Computed values

Crystal, Space group, Case, Functional, Remark, Result, experiment
magnesium arsenide, I-42d, -, r2SCAN+rVV10, -, calculated least direct gap 1.73 eV, "Mg3As2 (cubic, Ia-3): band gap 2.6 eV"
yttrium silver thorium telluride YAgThTe4, P2/m, -, r2SCAN+D4, -, energy of formation -1.20 eV per atom, -
Y2FeSbO7(010) surface, Imma, -, r2SCAN+U, -, adsorption energy of NH3 on a metal or metalloid ion -1.09 eV, -
actinium aluminum telluride Ac3AlTe6, P21212, -, HSE06, -, calculated band gap 1.09 eV, -
CsCl-type LiPd, -, -, r²SCAN, -, volume 13.0 Å³ per atom, volume 13.31 Å³/atom (diffraction)
magnesium gallium iodide MgGaI3, Pnma, -, HSE06, -, calculated band gap 3.35 eV, -
sodium tin selenide Na2SnSe2, P2/c, (20-1) surface plane, r²SCAN, perhaps lowered by a distortion, surface energy 0.15 J/m², -
rubidium indium antimonide Rb3InSb2, Ibam, -, r2SCAN+rVV10, -, net moment 0.00 μB per atom, -